First-principles data

[HSEsol+SOC] Al3AgIn4 (P4/mmm): calculated band gap Eg = 0.00 eV
[SevenNet-l3i5 (machine-learned potential)] CrSbS2 (C2/m): atomic volume = 20.5 Å³/atom
[GGA-PBEsol] AuCuK2Br6 (I4/mmm), in the K2CuAuCl6 lattice: reflectivity at 589 nm = 28.34 %, n at 589 nm = 0.994, optical constant k at λ = 589 nm = 1.254, n at 193 nm = 2.209, optical constant k at λ = 193 nm = 0.667
[r²SCAN] Ni2Ge (P4/nmm), -1% biaxial strain in the (001) plane (remark: doubtful: the average over energy may be far from the value at the Fermi level itself, and can even change the other way): average DOS within approximately ±0.2 eV of the Fermi level = 0.255 states/eV per atom
[HSE06] TlRb2Cl5 (I4mm): calculated band gap Eg = 3.48 eV
[HSE06] HfSnPt2Se8 (P2/m), +1.5% biaxial strain in the (001) plane, other dimensions held: calculated smallest valence-to-conduction band gap at the same k-point = 1.308 eV
[SCAN+rVV10] NiMnN2 (I-42d): average DOS within approximately ±0.2 eV of the Fermi level = 0.725 states/eV per atom
[LDA] W2VTaS8 (Imm2) (remark: doubtful: it includes the strain energy of another functional's geometry): E_f = -1.07 eV/atom
[HSE06] Te (P3121), +1.2% uniaxial strain along [0001]: calculated smallest valence-to-conduction band gap at the same k-point = 0.890 eV, E_strain = 0.689 meV atom⁻¹, uniaxial normal stress (compression negative) = 0.482 GPa [measured: unstrained Te (trigonal, P3121): band gap = 0.32 eV (quoted from earlier literature)]
[r2SCAN+rVV10] Si (Pm-3m), started as Pm-3m: average DOS within approximately ±0.4 eV of the Fermi level = 0.406 states/eV per atom
[r²SCAN] NbCs2I6 (Fm-3m), (110) plane strained biaxially by +2.4%, remaining dimensions unchanged: E_strain = 3.488 meV atom⁻¹, mean biaxial stress (tension positive) = 0.506 GPa
[SevenNet-0 (machine-learned potential)] Sc6Sn2S (P-3m1): atomic volume = 22.1 Å³/atom